Within HSE06, purple plague (AuAl2) [Fm-3m] (+1.2% biaxial strain in the (001) plane) is found to have a volume of 18.3 Å³ per atom. Experimentally, unstrained AuAl2 (Fm-3m) has a volume of 18.00 Å³/atom (diffraction).
ZrVMo [P3m1] (on the lattice of ZrNbMo) was studied in HSE06, where its density of states within about 0.2 eV of the Fermi level equals 0.784 states/eV per atom and its mean Fermi velocity equals 3.977 10⁵ m/s.
Within rSCAN, Ta2WMo2C5 (tantalum tungsten molybdenum carbide) [P3m1, No. 156] is found to have a density of states within about 0.2 eV of the Fermi level of 0.412 states/eV per atom.
Within HSE06, intermetallic Fe7Ga [Fm-3m, No. 225] is found to have an energy of formation of -0.04 eV per atom.
Within MACE-MPA-0 (machine-learned potential), SrNiP [P-6m2] is found to have a lowest optical phonon at the zone centre (negative if imaginary) of 116.5 cm⁻¹.
SrSnF6 [R-3] was studied in SevenNet-l3i5 (machine-learned potential), where its elastic constant C44 equals 18.56 GPa, its Poisson's ratio (Hill average) equals 0.100, its longitudinal speed of sound in a polycrystal equals 2.692 km/s, its transverse speed of sound in a polycrystal equals 1.794 km/s and its elastic Debye temperature equals 214.4 K.
CuCdAlSe3 [Cm] was studied in r²SCAN+D3(BJ)-ATM, where its energy of formation equals -0.72 eV per atom.
Within PBEsol, Sr2Au3Ge (strontium gold germanide) [R-3m, No. 166] ((0001) biaxial strain, ε = +1.5%) (remark: without LO-TO splitting) is found to have a top optical phonon of 151 cm⁻¹.
Within EAM (force field), MoCu2 [P6/mmm] is found to have an elastic constant C44 of 20.99 GPa, a Poisson's ratio (Hill average) of 0.332, a longitudinal speed of sound in a polycrystal of 4.333 km/s, a transverse speed of sound in a polycrystal of 2.171 km/s and an elastic Debye temperature of 301.5 K.
Li2LaRhO4 (lithium lanthanum rhodium oxide) [P2/m, No. 10] was studied in PBEsol, where its lowest optical phonon at the zone centre (negative if imaginary) equals -168.6 cm⁻¹.
Within HSE06, InGa2Al2P5 [I-4m2] (on the lattice of InGa2Al2As5) is found to have a calculated smallest direct gap of 1.813 eV.
Within r2SCAN, CsRbAu2Te2Se4 [C2, No. 5] (ε_[100] = -0.5%, uniaxial) is found to have a volume of 34.2 Å³ per atom.
ZnRh2NiC [P4/mmm] was studied in MACE-MPA-0 (machine-learned potential), where its lowest optical phonon at the zone centre (negative if imaginary) equals 84.17 cm⁻¹.
Within HISS, TiPt2S3Se3 [P3m1, No. 156] is found to have a calculated smallest direct gap of 1.235 eV.
Within LAK, FeB-type HfSi [Pnma, No. 62] ((100) biaxial strain, ε = +0.5%) is found to have a density of states within about 0.2 eV of the Fermi level of 0.197 states/eV per atom.
Hg8S5Te3 [P3m1] was studied in PBEsol, where its shear modulus (Hill average) equals 13.93 GPa, its Young's modulus (Hill average) equals 38.25 GPa, its elastic constant C11 equals 69.72 GPa, its elastic constant C12 equals 42.74 GPa, its elastic constant C13 equals 36.47 GPa and its elastic constant C33 equals 79.24 GPa.
Within PET-OMAD-S (machine-learned potential), ZrMoN (zirconium molybdenum nitride) [Pmn21, No. 31] is found to have a volume of 13.5 Å³ per atom.
RbTaF3 [Pm-3m] was studied in LDA, where its volume equals 15.1 Å³ per atom.
Within HSE06, intermetallic Pt2MgGa [P4/mmm, No. 123] is found to have an elastic constant C13 of 132.9 GPa, an elastic constant C33 of 220.4 GPa, an elastic constant C44 of 73.03 GPa, a Poisson's ratio (Hill average) of 0.318, a longitudinal speed of sound in a polycrystal of 4.278 km/s and a transverse speed of sound in a polycrystal of 2.211 km/s.
intermetallic RuIrCuAl3 [P2/m, No. 10] was studied in PBEsol, where its longitudinal speed of sound in a polycrystal equals 5.711 km/s, its transverse speed of sound in a polycrystal equals 3.100 km/s and its elastic Debye temperature equals 408.0 K.
W [Im-3m, No. 229] (ε_[111] = -0.5%, uniaxial) was studied in PBEsol, where its resistivity at 300 K equals 5.1 μΩ cm. Experiment gives unstrained W (Im-3m) a resistivity of 5.5 μΩ cm (293 K).
ZrTaSi2 [P21/m] was studied in r2SCAN, where its density of states within about 0.2 eV of the Fermi level equals 0.413 states/eV per atom.
Within PBEsol, CaMg2Al2N4 (calcium magnesium aluminum nitride) [Cm, No. 8] is found to have a static permittivity of 16.2.
Within LMBJ, InCl (indium chloride) [Cmcm, No. 63] ((001) biaxial strain, ε = +1.5%) is found to have a calculated band gap of 1.54 eV.
Within HSE06, KBr2 (potassium bromide) [C2/m, No. 12] ((100) biaxial strain, ε = +3%) (remark: without LO-TO splitting) is found to have a top optical phonon of 200 cm⁻¹.
Within r2SCAN, RbTe [Pbam] is found to have an elastic Debye temperature of 137.4 K.
NaDyS2 [R-3m] (+2% biaxial strain in the (11-20) plane) was studied in r2SCAN, where its net moment equals 1.25 μB per atom.
HfSiCSn [R3m] was studied in TM, where its density of states within about 0.2 eV of the Fermi level equals 0.673 states/eV per atom and its mean Fermi velocity equals 2.493 10⁵ m/s.
Na2Se5 (sodium selenide) [C2/m, No. 12] was studied in SevenNet-l3i5 (machine-learned potential) (remark: without LO-TO splitting), where its top optical phonon equals 232 cm⁻¹.
Within r2SCAN, RbSbTe2 [R-3m, No. 166] is found to have a volume of 37.7 Å³ per atom.
SrCa2Al [P4/mmm] was studied in HSE06, where its density of states within about 0.2 eV of the Fermi level equals 0.801 states/eV per atom, its mean Fermi velocity equals 4.508 10⁵ m/s, its shear modulus (Hill average) equals 14.44 GPa, its Young's modulus (Hill average) equals 35.16 GPa, its elastic constant C11 equals 41.23 GPa and its elastic constant C12 equals 5.80 GPa.
Within rMS-RPBEl, intermetallic LaZn3Al [I4mm, No. 107] is found to have a density of states within about 0.2 eV of the Fermi level of 0.424 states/eV per atom.